Simulation summary

Formula  Space group  System  Functional  Remark  Result  lab value
ordered W0.5Mo0.5Te2  P2_1/m  [010]–[001] shear strain: +4.5%  PBE+D3(BJ)  -  density of states within about 0.4 eV of the Fermi energy 0.339 states/eV per atom; strain energy per atom 6.456 meV/atom; τ_shear 1.836 GPa  -
FeHSe2  Pnnm  (001) biaxial strain, ε∥ = +2.4%, ε⊥ = 0  DFT-PBEsol  doubtful  density of states within about 0.2 eV of the Fermi energy 0.507 states/eV per atom; spin polarization ratio near the Fermi energy -5.92 %  -
Cd2Mg5O7  C2/m  biaxial ε∥ = -3%, (001) plane  PET-OMat-S (machine-learned potential)  -  strain energy per atom 17.89 meV/atom; direction-averaged in-plane stress σip (positive for tension) -9.151 GPa  -
PW  P-6m2  -  DFT-PBE  -  Debye temperature from elastic constants 466.1 K  PW (Pnma): Debye temperature 472 K (single crystal, calorimetric, low-temperature specific heat)
Bi2F8InTl  Cm  uniaxial [100] strain of +1%  DFT-PBE  -  volume per atom 22.4 Å^3/atom  -
CoMgO2  Cm  -  rigid-ion Morse (force field)  not the ground state  volume per atom 12.0 Å^3/atom  -
ordered Hf0.5Zr0.5C  R-3m  [0001]–[1-100] shear strain: +5.4%  MACE-MPA-0 (machine-learned potential)  -  strain energy per atom 22.61 meV/atom; τ_shear 10.22 GPa  -
FeMgO2  R-3m  -  PET-OMat-S (machine-learned potential)  -  volume per atom 10.1 Å^3/atom  -
ordered PbS0.25Se0.25Te0.5  Pmm2  biaxial ε∥ = -0.8%, (001) plane  DFT-r2SCAN  doubtful  mh* (harmonic average over directions) 0.129 m₀  -
CNTaZr  P4/mmm  -  DFT-r2SCAN  -  density of states within about 0.2 eV of the Fermi energy 0.320 states/eV per atom; average electron speed at the Fermi level 9.018 10⁵ m/s; modulus of rigidity (Hill average) 189.2 GPa; VRH-averaged elastic modulus E 467.8 GPa; single-crystal elastic constant C11 558.1 GPa; single-crystal elastic constant C12 242.4 GPa  -
HfSSe  P3m1  -  B3LYP  -  calculated band gap Eg 1.89 eV  -
face-centered cubic Au  -  at 2.5 gigapascals  MACE-MPA-0 (machine-learned potential)  -  volume per atom 17.8 Å^3/atom  Au (Fm-3m) at ambient pressure: volume 16.96 Å³/atom (diffraction)
Ge6Si5Sn  Cm  -  DFT-PBE  -  length of lattice vector a 13.35 Å; length of lattice vector b 4.022 Å; lattice parameter c 11.41 Å; crystallographic density Dx 4.167 g/cc; average nearest-neighbour interatomic distance 2.434 Å; lattice angle β of the conventional cell 115.3 deg  -
chalcopyrite AlCuSe2  -  -  DFT-PBE  -  volume per atom 22.3 Å^3/atom  volume 21.54 Å³/atom (diffraction)
3C-SiC  F-43m  +1% biaxial strain in the (001) plane  DFT-PBE  -  static k value 10.4  unstrained SiC (3C, F-43m): static permittivity 10
Nb2O5  Pbam  +1% [010] uniaxial strain, lateral dimensions fixed  CHGNet 0.3.0 (machine-learned potential)  doubtful: it relaxed to a cell whose proportions differ from the given one's by over 8%  strain energy per atom 0.154 meV/atom; axial stress under uniaxial loading (tensile positive) 0.299 GPa  -